Computed values

Crystal & Space group & Case & Theory & Remark & Result & lab value \\
\hline
IrCoNi2Si2 & P4mm & on the lattice of IrPdNi2Si2 & r2SCAN & without LO-TO splitting & ω_max(Γ) 445 cm-1 & - \\
ZrPd3 & Pm-3m & - & WC & - & enthalpy of formation -0.8 eV atom⁻¹ & ZrPd3 (P63/mmc): formation enthalpy = -338 kJ/mol \\
Cu3Au-type Ir3Hf & - & at p = 2 GPa & LDA & - & electronic DOS in a window of about ±0.2 eV centered on the Fermi energy 0.664 states/eV per atom; average Fermi velocity 5.277 10⁵ m/s & - \\
rhombohedral KHI2 & No. 166 & - & r²SCAN+D3(BJ) & - & CBM effective mass 0.60 m0 & - \\
tetragonal B5N4Sb & No. 82 & - & LDA & - & hole effective mass mh* harmonically averaged over directions 0.856 m0 & - \\
cubic germanium tetrafluoride & No. 217 & at p = 2 GPa & rVV10 & - & mean atomic volume 14 Å3/atom & GeF4 (I-43m) at ambient pressure: volume = 16.50 Å³/atom (diffraction) \\
TaAl2W6Ti3 & Imm2 & - & vdW-DF & doubtful: it includes the strain energy of another functional's geometry & alloy formation enthalpy from the Imm2 parent compounds TaW2Ti and AlW2Ti 15.92 meV per atom & - \\
orthorhombic Tl4O4ClFI2 & No. 42 & - & r²SCAN+D3(BJ) & - & enthalpy of formation -0.9 eV atom⁻¹ & - \\
monoclinic SrSF & No. 12 & - & SOGGA & - & transverse elastic wave velocity in the polycrystal 2.720 km/s; Debye temperature ΘD from the average sound velocity 338.7 K & - \\
rhombohedral BiTeF & No. 166 & - & r2SCAN & - & hole effective mass mh* harmonically averaged over directions 0.528 m0 & - \\
trigonal Cu2ScLuO4 & No. 164 & - & r2SCAN & - & lowest zone-center optical phonon frequency (negative if imaginary) 39.45 cm-1; mean clamped-ion dielectric constant 5.169; long-wavelength refractive index n∞ averaged over polarisation directions 2.273; ne − no -0.185 & - \\
Y2ZnIn3 & Cm & - & PBEsol & - & mean atomic volume 23 Å3/atom & - \\
trigonal ZnAgLaAs2 & No. 156 & in the LaAgZnP2 lattice & HSE06 & - & calculated bandgap energy 0.6 eV & - \\
cubic strontium aluminum niobate & No. 225 & +3% (111) biaxial strain, out-of-plane dimension fixed & r2SCAN & - & calculated bandgap energy 3.2 eV & - \\
cubic GaLiHf2 & No. 225 & - & PBEsol & - & mean atomic volume 17 Å3/atom & - \\
tetragonal TcRb2CsO4 & No. 82 & - & HSE06 & - & calculated bandgap energy 2.2 eV & - \\